{"formula": "amorphous phase of InGaZnO4 (270 K/ps quench)", "case": "O atom (neighbours Ga at 1.86 Å (which has 5 O), Zn at 1.94 Å (4 O), In at 2.13 Å (5 O); 2.62 Å from the defect) at an O vacancy (charge 0; the missing O was bonded to 2 Ga and 1 Zn; nearest metals Zn at 1.6 Å, Ga at 1.8 Å, Ga at 1.8 Å, Zn at 3.2 Å and In at 3.4 Å), broadening width 1 eV, energies corrected to reproduce the experimental peak in ZnO", "xc": "r²SCAN with half a core hole", "remark": "such values missed their lab check; a learned potential made the glass", "oxygen K-edge XAS onset (0.25 Mb cross-section threshold) [eV]": 530.75, "centre of gravity of the oxygen K-edge X-ray absorption spectrum over 528–548 eV [eV]": 538.59, "photon energy of the 1st of 4 absorption maxima at the oxygen K edge [eV]": 531.4, "absorption peak position E_peak at the O K edge (peak 2 of 4) [eV]": 535.7, "position of the 3rd of 4 oxygen K-edge X-ray absorption peaks [eV]": 539.7, "4th peak energy in O K-XANES (of 4 peaks) [eV]": 545.1}
{"formula": "alpha-W", "case": "substitutional Co impurity", "xc": "RPBE", "local magnetic moment on the solute atom [Bohr magnetons]": 1.7, "difference in total spin moment between the defective and perfect supercells, M(defect) − M(perfect) [Bohr magnetons]": 2.3}
{"formula": "non-crystalline Al2O3 with 7.2 surface OH groups per square nanometer", "case": "reaction Si(nPr)Cl3 → SiC3H7Cl2* + Cl* (Si(nPr)Cl3 = trichloro(propyl)silane), 10 Pa gas pressure, 1.11 nm² cell", "xc": "transition-state theory on optB88-vdW//r²SCAN+rVV10", "remark": "r2SCAN+rVV10 missed its lab check on sticking probabilities; includes a surface proton's move; one patch of a glass that a learned potential made; the slab has a lower form; with estimated vibrations", "log10 of the first-order rate constant for reaction of the adsorbed species, in s⁻¹, at 250 °C": 9.3}
{"formula": "the gas-phase dissociation ScCl2(OMe)⁻ → ScCl2⁻ + OCH3", "xc": "ωB97M-V//ωB97X-D3(BJ)", "remark": "not checked against measurements; unsure, as CCSD(T) disagrees", "ΔE_diss(0 K) [eV]": 4.64}
{"formula": "clean Cu(100)", "case": "ordered monolayer of the thiol C10H5F17S (R-SH → RS* + ½ H2, R = 1H,1H,2H,2H-perfluorodecyl), 2.63 molecules/nm², 1 per cell", "xc": "rev-vdW-DF2", "remark": "this kind of calculation missed its lab check; without the metal adatoms that real thiolates bind; such tilts were far too large", "θ_tilt of the chains (vs surface normal) [°]": 50}
{"formula": "ZrO2 (polar orthorhombic Pca2₁) doped with Zn on 3.12% of the cation sublattice and charge-balanced by vacancies on 1.56% of O sites", "case": "(001) film, in-plane biaxial strain -2%, a single quasi-random Zr31ZnO63 configuration", "xc": "r²SCAN+rVV10", "density ρ [g cm⁻³]": 6.134, "effective frequency of the polar phonons [cm-1]": 311}
{"formula": "*CH3CH2C(O)CCHCHCH + *O → *CH3CH2C(O)CCHCHC + *OH on Co(0001)", "xc": "harmonic transition-state theory on rev-vdW-DF2", "remark": "this method missed its lab check on barriers", "log10 of the forward rate constant in s⁻¹ at 200 °C, per site at unit coverages": 1.5, "log10 of the forward rate constant in s⁻¹ at 300 °C, per site at unit coverages": 3.5, "log10 of the forward rate constant in s⁻¹ at 400 °C, per site at unit coverages": 5.0, "log10 of the site-normalized backward rate constant in s⁻¹ at unit coverages, 300 °C": 5.2}
{"formula": "nitrided SiO2 on Si(001)", "case": "Si atom (bonded to 1 H at 1.51 Å, 1 O at 1.64 Å and 2 Si at 2.34 Å; bonded to the added H; 1.3 Å into the Si from the interface) at a regular Si-Si bond with added 2 H (charge 0; 1.3 Å into the Si from the interface) in a stack", "xc": "PBEsol ΔSCF on HSE06 geometries", "remark": "atoms' shifts narrowly missed their lab check; one small model of the interface; the frozen core made Si's shifts 12% too large in test molecules", "Si 2p binding energy shift with respect to the same atom without the defect [eV]": 0.09, "Si 2p binding-energy shift excluding final-state screening, vs. the same atom with no defect [eV]": -0.10, "final-state contribution to the Si 2p core-level shift relative to the same atom without the defect [eV]": 0.19}
{"formula": "amorphous SiOCN with 11% H (modelled as Si40O40N18C10H14)", "case": "reaction Si-O + H2O → Si-OH + H-O of one molecule with one Si-O bond, at one 1.63 Å bond picked as typical, with the attacked Si bonded to 2 O, 1 N and 1 C, and the leaving O to 2 Si at an angle of 126° to the bond, in the product", "xc": "r²SCAN+rVV10", "remark": "the glass is a bond-switching model; the attacked bond doesn't fully break", "q_Bader(attacked Si) [e]": 3.08, "AIM charge on the departing oxygen atom [e]": -1.55, "partial charge (Bader) on the molecule's O [e]": -1.43, "Bader charge on the transferred H atom [e]": 0.70}
{"formula": "[Fe(H2O)6]³⁺ + NH3 ⇌ [Fe(NH3)(H2O)5]³⁺ + H2O in water", "xc": "ωB97M-V/SMD//B3LYP-D4 with 12 explicit outer waters", "remark": "this method missed its lab check; the method's mean absolute error on like measurements is 1.8 log units", "binding constant expressed as log10 K at 25 °C": 3.5, "ΔG°_rxn(25 °C) [kJ mol⁻¹]": -20.0}
{"formula": "fluorite-type PtAl2", "xc": "rev-vdW-DF2", "heat of formation [eV atom⁻¹]": -0.90, "observed": "formation enthalpy -252 kJ/mol, or -0.8706 eV/atom (quoted from the de Boer and Pretorius compilations)"}
{"formula": "amorphous In-Zn oxide (In:Zn = 1:3)", "case": "O atom (bonded to 1 In and 3 Zn; 3.82 Å from the defect) at interstitial H (charge -1; as a hydroxyl; nearest metals Zn at 2.3 Å, Zn at 2.4 Å, Zn at 2.5 Å, Zn at 2.7 Å and Zn at 2.9 Å)", "xc": "HSE06 on r²SCAN geometries", "remark": "such values missed their lab check; a learned potential made the glass; it may ionize in a larger cell; metals trap two of the electrons, and in HSE06 such forms are almost never as stable as charge +1; includes a lasting rearrangement of the glass", "oxygen-17 quadrupolar coupling C_Q [MHz]": -2.56}
{"formula": "Σ11 (441)/(-2-25)[1-10] asymmetric tilt grain boundary in bcc Ta", "xc": "r²SCAN + Landauer transport", "remark": "this method missed its lab check; may depend on the cell's size", "Sharvin-corrected specific resistance [fΩ m²]": 0.918, "average probability that an electron coming from the (441) grain is reflected [%]": 61.1, "average probability that an electron coming from the (-2-25) grain is reflected [%]": 61.5, "specific Landauer conductance (per unit area) [×10¹⁵ S/m²]": 0.6674}
{"formula": "cyclo[CH(CH2CH3)CH2CH2CH2CH2]* → cyclo[C(CH2CH3)CH2CH2CH2CH2]* + H* on δ-Ni2Si(100) with Ni termination, lattice axes ordered b < a < c", "xc": "rev-vdW-DF2", "remark": "not checked against measurements", "reaction energy with each species adsorbed separately [eV]": 0.36}
{"formula": "monoclinic HfO2", "case": "Cu interstitial defect, most favourable atomic arrangement for each defect charge", "xc": "DD-r²SCAN", "remark": "not checked against measurements", "Ω_rel for q = +1 with EF at the valence-band maximum [Å^3]": 5.5, "relaxation volume at charge +1, Fermi level at the bottom of the conduction band [Å^3]": 6.8, "change in formation energy per unit tensile biaxial strain in the (001) plane for charge state +1 with the Fermi level at the valence band maximum [meV/%]": -100, "strain derivative of the defect formation energy under uniaxial tension along [100], charge state +1, Fermi level at the VBM [meV/%]": -8}
{"formula": "the bcc Mo(110) / about 10 Å of melt-quenched W2C / bcc Mo(110) junction", "case": "the lowest in energy of 3 small samples, listed from the bottom up, close-packed rows parallel", "xc": "PBEsol + Landauer transport", "remark": "the same calculation in r2SCAN missed its lab check on sharp joins of pure metals; a learned potential made the glass; the film has reacted with the leads", "Sharvin-corrected specific resistance [fΩ m²]": 2.44, "mean electron reflection probability [%]": 74.5, "specific Landauer conductance (per unit area) [×10¹⁵ S/m²]": 0.3052}
{"formula": "splitting of Al(CH3)2Br* into co-products Al(CH3)Br* and CH3* on the (321) face of molybdenum", "xc": "RPBE//rev-vdW-DF2", "remark": "the saddle is mainly another motion than the bond's breaking; further bonds break past the saddle; the top lies below the separated reactants or products", "activation energy (Ea) relative to the adsorbed reactant state [eV]": -0.03, "apparent activation energy relative to the gas-phase reactant [eV]": -1.57}
{"formula": "bare Si(100), with buckled dimers (p(2×2))", "case": "F atom (bonded to C, and to Si of the surface) of intact adsorbed CH3F, coverage 0.85 per nm²", "xc": "r²SCAN ΔSCF on r²SCAN+rVV10 geometries", "remark": "less sure, as electrons probably drifted into a level that the hole pulls down", "F 1s core-level binding energy (CLBE, from the surface's pre-adsorption vacuum level, aligned to one measured peak) [eV]": 692.50}
{"formula": "Si0.5Ge0.5(100)-(2×1), with one Cl on each dimer atom", "case": "etch step (*Ge)(*Si)SiCl2 → the surface without it + SiCl2(g) (SiCl2 leaving; once the site has reacted with 1 Cl2), A = 1.22 nm² per surface cell", "xc": "r²SCAN+rVV10", "remark": "this method missed its lab check on desorption; includes the strain of a crowded layer; one random arrangement of the alloy", "ΔEr for forming the separated products [eV]": 1.94, "E_des(product) [eV]": 0.28}
{"formula": "gaseous CoF3", "case": "name: cobalt trifluoride", "xc": "binary-encounter-Bethe (BEB) theory on Hartree-Fock orbitals with an ωB97M-V threshold", "remark": "not checked against measurements; Hartree-Fock's electronic state may differ from DFT's", "total electron-impact ionization cross section Q_ion(15 eV) [Å²]": 0.0273, "total electron-impact ionization cross section Q_ion(20 eV) [Å²]": 0.422, "total electron-impact ionization cross section Q_ion(30 eV) [Å²]": 1.98, "total electron-impact ionization cross section Q_ion(50 eV) [Å²]": 3.87, "total electron-impact ionization cross section Q_ion(70 eV) [Å²]": 4.76, "total electron-impact ionization cross section Q_ion(100 eV) [Å²]": 5.27}
{"formula": "ionizing collision of an electron with a free GaH2Br molecule producing GaH2 + Br⁺ + 2e", "xc": "PBE0-D3(BJ)//ωB97X-D3(BJ)", "remark": "not checked against measurements", "thermochemical threshold at 0 K [eV]": 15.70}
{"formula": "a free-standing (101) film of 6 cation layers cut from tetragonal (P42/nmc) ZrO2", "case": "indexed on a 3.6 × 3.6 × 5.2 Å cell, bare, doped with 2 La for Zr and 1 O vacancy per 45 Å² cell, dopants in the second cation layer", "xc": "one-shot HSE06 on r²SCAN+rVV10 orbitals and geometries", "remark": "the same calculation in r2SCAN+rVV10 missed its lab check; the doped film is only metastable; the doped film is only metastable with the dopants in the middle", "energy of segregation from the slab's innermost layers (negative when energetically favourable) [eV per La]": -0.407}
{"formula": "methylated amorphous SiO2 (a model of SiOCH), with 2.8 Si-CH3 and 1.4 OH per nm²", "case": "reaction EtSH → SEt* + H* (by S-H scission, opening one of the surface's Si-O bonds; EtSH = ethanethiol), 1.45 nm² cell, gas at 10 Pa", "xc": "transition-state theory on ωB97M-V//r²SCAN+rVV10", "remark": "r2SCAN+rVV10 missed its lab check on sticking probabilities; one patch of a glass that a learned potential made; the product can fall back, so it assumes a further step that takes 1 s; the slab may have a lower form", "lg(r_net / s⁻¹) per site, competing pathways excluded, T = 150 °C": -13.1, "lg(r_net / s⁻¹) per site, competing pathways excluded, T = 250 °C": -11.6, "lg(r_net / s⁻¹) per site, competing pathways excluded, T = 350 °C": -11.8, "lg(r_net / s⁻¹) per site, competing pathways excluded, T = 450 °C": -12.0}
{"formula": "MoOCl4 on Si-terminated tetragonal MoSi2(112) with 16.9 preadsorbed Si atoms/nm²", "case": "lateral cell area: 1.24 nm²", "xc": "rev-vdW-DF2", "remark": "this method missed its lab check on clean surfaces; the surface itself rearranges; the layer rearranges into a lower form than its reference; it may split as it lands; the layer has a lower arrangement that the search missed", "weakening of adsorption relative to the clean surface (positive if weaker) [eV]": 0.22}
{"formula": "clean Pt(111)", "case": "C atom (in C2H6N; bonded to 3 H and N; one of 2 alike) of the adsorbed product of the step SiMe3(NMe2) → SiMe3* + NMe2*, coverage 0.94 × 10¹⁴ cm⁻²", "xc": "RPBE ΔSCF on r²SCAN+rVV10 geometries", "remark": "its lab check passed, but had no case like this; the program warned about the relaxation's electronic state; the product may have lower forms", "C 1s BE (vs. EF, one-point calibration to experiment) [eV]": 284.80}
{"formula": "the aqueous cleavage of the Si-N bond of Si(NH2)3-NHCH3 (a cluster model of SiCN) by F⁻", "case": "3 further explicit waters, etchant at 1 mol/L, associative path", "xc": "PBE0-D3(BJ)/SMD//B3LYP-D4", "remark": "this method missed its lab check; ωB97M-V's Si-N barriers are far below those from measured etch rates", "largest free energy barrier at 25 °C measured from the reactants or any preceding minimum [kJ mol⁻¹]": 75.3, "per-bond log10 TST rate (rate in s⁻¹) for 1 M etchant at T = 25 °C": -0.4}
{"formula": "gaseous BaMe2⁺", "case": "doublet, cation of: dimethylbarium", "xc": "ωB97X-D3(BJ)", "Hirshfeld charge on Ba [e]": 1.18, "lowest Hirshfeld charge on a single methyl ligand [e]": -0.35, "highest signed partial charge on one Me ligand (Hirshfeld partitioning) [e]": 0.17, "Hirshfeld Nα − Nβ for the Ba atom": 0.10, "minimum Hirshfeld spin population on a single methyl ligand": 0.00, "highest Hirshfeld spin population on one methyl ligand": 0.90}
{"formula": "N replacing one S atom in an isolated Janus MoSSe monolayer of 2H type", "xc": "r²SCAN+rVV10 + SOC", "remark": "such values missed their lab check", "(1+/0) donor level above the valence band [eV]": -0.08, "(1+/0) donor level below the conduction band [eV]": 1.67, "CTL (+1/0) w.r.t. vacuum [eV]": -5.89, "(0/1-) acceptor level above the valence band [eV]": 0.86, "(0/1-) acceptor level below the conduction band [eV]": 0.73, "CTL (0/-1) w.r.t. vacuum [eV]": -4.95}
{"formula": "the bcc Mo(110) / Pd3Si-terminated Fe2P-type Pd2Si(0001) junction", "case": "listed from the bottom up, matched at 21:4 surface cells, strained by up to 1.6%, each crystal's close-packed rows turned from the last one's by 14°", "xc": "DFT (r2SCAN)", "remark": "an idealized interface", "d_int between the lower Mo and the upper Pd2Si [Å]": 2.24, "smallest Mo–Si spacing between the lower Mo and the upper Pd2Si [Å]": 2.44, "smallest Mo–Pd spacing between the lower Mo and the upper Pd2Si [Å]": 2.57}
{"formula": "gas-phase dissociation GaH2(OSiMe3) → GaH(OSiMe3) + H", "xc": "r²SCAN-D4//ωB97X-D3(BJ)", "remark": "not checked against measurements", "dissociation energy at 0 K [eV]": 3.20}
{"formula": "nonpolar layered hexagonal Al0.67Sc0.33N in which the layers are held flat, calcium substitutes for 6.25% of the cations and 2.08% of the nitrogen sites are left empty to compensate", "case": "fully relaxed Al29Sc16Ca3N47 supercell, one special quasi-random structure", "xc": "r²SCAN+rVV10", "mean qB(Al) [e]": 2.50, "mean qB(Sc) [e]": 1.87, "mean qB(Ca) [e]": 1.40, "mean qB(N) [e]": -2.27}
{"formula": "beta-Ga2O3", "sg": "C2/m", "case": "As on O's site, charge +1, on the O site with 3 Ga at 1.84 to 1.94 Å", "xc": "DFT (r2SCAN)", "remark": "such values missed their lab check", "initial-state O 1s core-level binding energy shift relative to the pristine crystal for an atom 1.9 Å from the defect center [eV]": 2.30, "initial-state O 1s core-level binding-energy shift relative to the perfect crystal, averaged over 2 atoms 2.8 Å from the defect center [eV]": 0.01, "initial-state O 1s core-level binding-energy shift relative to the perfect crystal, averaged over 2 atoms 3.0 Å from the defect center [eV]": 0.35, "initial-state O 1s core-level binding-energy shift relative to the perfect crystal, averaged over 2 atoms 3.1 Å from the defect center [eV]": 0.53, "mean O 1s BE shift vs. defect-free bulk in the initial-state approximation (2 atoms 3.2 Å from the defect centre, lower-valued of 2 groups at this distance) [eV]": 0.17, "O 1s BE(defective) − BE(pristine), initial state only, single atom, higher-valued of 2 kinds of site at 3.2 Å from the defect centre [eV]": 0.73}